First-principles data

DFT-LDA run on cubic titanium(IV) sulfide finished: cell volume per atom = 18 Å³/atom [lab value: TiS2 (C2/m): volume = 39.12 Å³/atom (diffraction)]
PET-MAD-S 1.6 (machine-learned potential) run on silver copper thallium sulfide (AgCuTl2S4) (I-42m) finished: cell volume per atom = 24 Å³/atom
PET-MAD-S 1.6 (machine-learned potential) run on SnSb2As (Pmm2) finished: cell volume per atom = 28 Å³/atom
HISS run on intermetallic BaEu3Zn2 (P4mm) finished: cell volume per atom = 38 Å³/atom
PET-OMAD-S (machine-learned potential) run on lead tin selenide (PbSn2Se3) (P-3m1) finished: cell volume per atom = 27 Å³/atom
optPBE-vdW run on scandium nickel silicide (ScNi2Si2) (I4/mmm) finished: cell volume per atom = 14 Å³/atom
PBEsol+U run on BaMgAg2V2O8 (P-3) finished: cell volume per atom = 14 Å³/atom
PET-MAD-S 1.6 (machine-learned potential) run on indium gallium antimonide (In4GaSb5) (R3m) finished: cell volume per atom = 34 Å³/atom
r²SCAN+D3(BJ) run on 1T-tungsten disulphide finished: cell volume per atom = 18 Å³/atom [lab value: WS2 (R3m): volume = 17.74 Å³/atom (diffraction)]
AM05 run on gamma-MoC (P-6m2), +2% biaxial strain in the (0001) plane finished: cell volume per atom = 10 Å³/atom
TM run on potassium lithium magnesium sulfide (KLiMgS2) (I-4m2) finished: cell volume per atom = 21 Å³/atom
r²SCAN+D3(BJ) run on Zn5S2Se2Te (R3m), biaxially strained by +3% in the (10-10) plane finished: cell volume per atom = 23 Å³/atom